[GGA-PBEsol] L12 Ni3Fe in Pm-3m, (111) surface, 8.1 Å film (remark: doubtful): spin polarization near the Fermi level = -64.19 %
[PBE+D3(BJ)] monoclinic GeSi2N4 in P21/m, monoclinic, (010) facet, 4.4 Å film (remark: doubtful: it includes the strain energy of another functional's geometry): E_surf = 2.83 J/m²
[revPBE] HfZrGe2O8 in I-4, neutral H interstitial, 24-atom cell: calculated max. energy gap near EF = 3.679 eV, calculated gap between the highest occupied and lowest unoccupied levels = 0.000 eV
[GGA-PBE] In3Al2GaSe6, sheet: calculated Eg = 2.02 eV
[PET-OMAD-S+D3(BJ) (machine-learned potential)] MgCdCl4 in C2/m, sheet, 1 layer: energy of cleavage = 0.28 J/m²
[PBE+D3(BJ)] monoclinic WMo2S3Se3 in Cm, monoclinic, 2D form, 1 layer (remark: doubtful): IP = 5.37 eV
[GGA-PBEsol] monoclinic PbSi5GeC5 in Cm, monoclinic: mean density of states in a window of roughly ±0.4 eV centred on EF = 0.089 states/eV per atom, PbSi5Ge6–PbSi5C6 mixing energy (Cm endmembers as reference) = 262.7 meV atom⁻¹
[r²SCAN] HfTi2Si3C6 in P31m, B substituting for C (next to 3 Si and 1 Ti), 16.7% B: lattice parameter a = 5.802 Å, lattice parameter c = 5.109 Å, avg. dopant–NN distance (4 neighbors) = 2.089 Å, per-atom volume change ΔV/V0 = 2.548 %
[GGA-PBE] orthorhombic MgZr2TiBi2 in Immm, orthorhombic, (100) facet, 6.3 Å film: calculated Eg = 0.00 eV
[r²SCAN] rhombohedral AlGaO3 in R3c, rhombohedral: volume per atom = 9.0 Å3/atom
[PBE+D3(BJ)] CaHgAs in P-62m (remark: doubtful: it includes the strain energy of another functional's geometry): formation energy from the elements = -0.64 eV/atom
[optB88-vdW] Ti3HfCN3 in R3m, neutral N vacancy (site 3 of 3), 32-atom cell: mean density of states in a window of roughly ±0.4 eV centred on EF = 0.381 states/eV per atom
[HSE06@PBE] rhombohedral Mg2AsI in R3m, rhombohedral, (11-20) facet, 4.5 Å film: calculated Eg = 2.58 eV
[GGA-PBE] trigonal PdNi2 in P-3m1, trigonal, neutral Ni antisite on the Pd site (Ni_Pd), 27-atom cell: mean radial displacement of the defect's first coordination shell (positive outward) = -0.031 Å, largest displacement of a host atom = 0.033 Å
[WC] monoclinic SnSi5 in P21/m, monoclinic (remark: doubtful: the gap is so narrow that the bands may be inverted): hole effective mass (harmonic mean over directions) = 0.243 mₑ
[GGA-PBEsol] trigonal BaSi2 in P-3m1, (11-20) surface, 6.1 Å film: workfunction = 3.25 eV
[BLYP] monoclinic ZrO2 in P21/c, Ta substituting for Zr, 25% Ta (remark: doubtful): net spin magnetization integrated over the cell = 0.089 μ_B, maximum spin magnetic moment on a single atom = 0.042 μ_B
[r²SCAN] C49 titanium disilicide, (001) facet, 3.6 Å film: workfunction = 4.34 eV; vs experiment: TiSi2 (Fddd): work function = 3.95 eV
[LDA] orthorhombic Au3Cu3Sn2 in Amm2, orthorhombic, neutral vacant Sn site (Va_Sn) (site 2 of 2), 32-atom cell: mean radial displacement of the defect's first coordination shell (positive outward) = -0.214 Å, largest displacement of a host atom = 1.116 Å
[GGA-PBE] cubic elemental manganese in Fm-3m, cubic, Mo at a substitutional site (Mo_Mn), 12.5% Mo (remark: doubtful: the cells may be in different spin or electronic states, so their differences needn't come from the stated change): mean density of states in a window of roughly ±0.4 eV centred on EF = 1.481 states/eV per atom, spin polarization near the Fermi level = 2.95 %, net spin magnetization integrated over the cell = 3.142 μ_B, maximum spin magnetic moment on a single atom = 2.056 μ_B
[GGA-PBE] monoclinic VMoH in Cm, monoclinic, (010) facet, 6.3 Å film: E_surf = 2.60 J/m²
[rigid-ion Morse (force field)] rhombohedral MgZnSiGeO6 in R3, rhombohedral: Voigt–Reuss–Hill shear modulus = 89.88 GPa, Young's modulus (Voigt–Reuss–Hill average) = 234.4 GPa, stiffness matrix element C11 = 390.5 GPa, stiffness matrix element C12 = 163.5 GPa, stiffness matrix element C13 = 91.22 GPa, stiffness matrix element C33 = 339.1 GPa
[GGA-PBE] orthorhombic ScIn2AlN4 in Pmmm, orthorhombic: me* = 0.14 mₑ
[GGA-PBEsol] hexagonal cobalt monoselenide in P63/mmc, hexagonal: mean density of states in a window of roughly ±0.4 eV centred on EF = 0.923 states/eV per atom
[r²SCAN+D3(BJ)] α-V2O5 in Pmmn: calculated minimum direct band gap = 2.405 eV; vs experiment: smallest direct gap = 2.3 eV (powder, diffuse reflectance)
[GGA-PBEsol] In3Ga2P3As2 in R3m, (11-20) surface, 4.1 Å film: calculated Eg = 1.65 eV
[MACE-MPA-0 (machine-learned potential)] hexagonal Na6SbBi in P-6m2, hexagonal, (11-20) facet, 10.9 Å film: E_surf = 0.30 J/m²
[GGA-PBEsol] Cd2SSe in P3m1, (11-20) surface, 8.4 Å film: E_surf = 0.32 J/m²
[HSEsol] rhombohedral GaAlN2 in R3m, rhombohedral, (11-20) facet, 6.3 Å film: IP = 6.57 eV
[PBE+D3(BJ)] monoclinic Mo5Se7Te3 in Cm, monoclinic, 2D form, 1 layer: energy of cleavage = 0.56 J/m²
[GGA-PBEsol] orthorhombic In2GaSb3 in Imm2, orthorhombic: lowest zone-center optical phonon frequency (negative if imaginary) = 36.83 cm⁻¹
[GGA-PBEsol] rhombohedral MgHgZn3S5 in R3m, rhombohedral, (11-20) facet, 3.9 Å film: IP = 5.99 eV